formula	symmetry	case	experiment	theory	remark	result
Ba$_{2}$SrHf$_{3}$O$_{9}$ (barium strontium hafnium oxide)	P4/mmm	-	-	HSE06	-	calculated smallest direct gap 5.472 eV
SrCaFeH$_{6}$ (strontium calcium iron hydride)	F$\bar{4}$3m	-	-	r2SCAN	-	calculated smallest direct gap 1.940 eV
NaCl-type gallium mononitride	-	biaxially strained by -0.75% in the (110) plane	unstrained GaN (hexagonal, P63mc): band gap 3.4 eV	HSE06	-	calculated smallest direct gap 4.299 eV; energy relative to the unstrained cell 1.914 meV/atom; mean in-plane stress, positive in tension -4.486 GPa
Rb$_{2}$MgCdF$_{6}$ (rubidium magnesium cadmium fluoride)	Fm$\bar{3}$m	-	-	r2SCAN	-	calculated smallest direct gap 5.991 eV
carbon ditelluride	Pbcn	-	-	GW (G₀W₀@HSE06)	-	calculated smallest direct gap 2.484 eV
lanthanum sesquioxide	Pnma	biaxially strained by +0.5% in the (100) plane	La2O3 (C-form, Ia-3): optical gap 5.6 eV (film, onset of strong absorption, UV absorption edge)	r2SCAN	-	calculated smallest direct gap 3.174 eV
Bi$_{4}$Sb$_{2}$Se$_{9}$	Cm	-	-	M05-2X	-	calculated smallest direct gap 2.667 eV
Mg$_{4}$Mo$_{3}$WN$_{8}$ (magnesium molybdenum tungsten nitride)	Imm2	biaxially strained by -3% in the (001) plane	-	r2SCAN	-	calculated smallest direct gap 1.508 eV
Ba$_{3}$SrGe$_{2}$O$_{8}$	Amm2	sheared by +4.5% between the [100] and [010] axes	-	HSE06	-	calculated smallest direct gap 4.415 eV; energy relative to the unstrained cell 5.148 meV/atom; shear stress 2.562 GPa
K$_{4}$Pt$_{2}$Te$_{3}$Se	Cm	biaxially strained by -0.8% in the (100) plane	-	r²SCANh	-	calculated smallest direct gap 2.012 eV
hafnium(IV) oxide	P4$_{2}$/nmc	-	HfO2 (monoclinic, P21/c): smallest direct gap 5.61 eV (powder, 300 K, diffuse reflectance)	HSE06	-	calculated smallest direct gap 6.451 eV
Ba$_{2}$ScTaO$_{6}$ (barium scandium tantalum oxide)	P4/mmm	-0.5% [001] uniaxial strain	unstrained Ba2ScTaO6 (Fm-3m): band gap 4.66 eV (powder, diffuse reflectance)	PBE0	-	calculated smallest direct gap 3.249 eV
Yb2O2S	P-3m1	at 12 GPa	-	HSE06	4f levels left out	calculated smallest direct gap 4.450 eV; hole mass (harmonic mean over directions) 0.793 m_e
Bi$_{2}$Ge$_{3}$O$_{9}$	P6$_{3}$/m	biaxially strained by -1.2% in the (11$\bar{2}$0) plane	-	r²SCAN0	-	calculated smallest direct gap 5.485 eV
BaAgBiS3	P21/m	-	-	HSE06	-	calculated smallest direct gap 1.976 eV
elemental nitrogen	Cmcm	-	N2 (Pa-3): optical gap 8.5 eV (film, 6 K, VUV absorption)	QSGW	-	calculated smallest direct gap 14.96 eV
MgCd$_{2}$Zn$_{2}$O$_{5}$ (magnesium cadmium zinc oxide)	I$\bar{4}$m2	-	-	HSE06	-	calculated smallest direct gap 1.928 eV; median energy of the optical transitions 8.567 eV
Cs2KInF4	Cm	-	-	M08-SO	-	calculated smallest direct gap 6.272 eV
C6H16I2N2Pd	C2/c	at 4 GPa	-	M05	-	calculated smallest direct gap 3.511 eV
In6GaAs7	R3	on the lattice of In6GaP7	-	PBEsol	-	calculated smallest direct gap 0.269 eV
scheelite-type yttrium vanadate	-	biaxially strained by +2.4% in the (100) plane	YVO4 (I41/amd): optical gap 3.78 eV (at an unstated temperature, by optical absorption, on a single crystal)	OFR2	-	calculated smallest direct gap 2.934 eV
Zn2HgBeSe4	R3m, No. 160	+3% uniaxial deformation along [0001]	-	HSE06	-	calculated smallest direct gap 1.102 eV
bismuth indate	P2/m	-	-	DD-RSH-CAM	-	calculated smallest direct gap 3.608 eV
CsAlS$_{2}$ (cesium aluminum sulfide)	C2/c	-0.75% [010] uniaxial strain	-	PBE0-1/3	-	calculated smallest direct gap 5.825 eV
Sn$_{2}$HfS$_{6}$ (tin hafnium sulfide)	-	nanosheet	-	HSEsol	-	calculated smallest direct gap 2.332 eV
scheelite-type potassium tetraoxotechnetate(VII)	-	+1.6% (001) biaxial strain, out-of-plane dimension fixed	-	rSCAN	-	calculated smallest direct gap 3.745 eV
Ti$_{3}$Br$_{2}$Cl$_{4}$	P3m1	-	-	HSE06+D3	-	calculated smallest direct gap 0.916 eV
RbKAg$_{2}$Cl$_{6}$ (rubidium potassium silver chloride)	P$\bar{1}$	8 GPa	-	revPBE0	-	calculated smallest direct gap 0.626 eV
KFeSe$_{2}$ (potassium iron selenide)	C2/c	biaxially strained by -0.75% in the (001) plane	-	PBEsol	-	calculated smallest direct gap 0.476 eV
C$_{6}$H$_{7}$N$_{3}$O$_{3}$	P2$_{1}$/c	-	-	N12	-	calculated smallest direct gap 3.161 eV
Cs$_{2}$O$_{8}$IBr	I$\bar{4}$m2	-	-	HSE06	-	calculated smallest direct gap 4.833 eV
In4AlAs5	Cm	-0.75% biaxial strain in the (100) plane	-	r2SCAN	-	calculated smallest direct gap 0.525 eV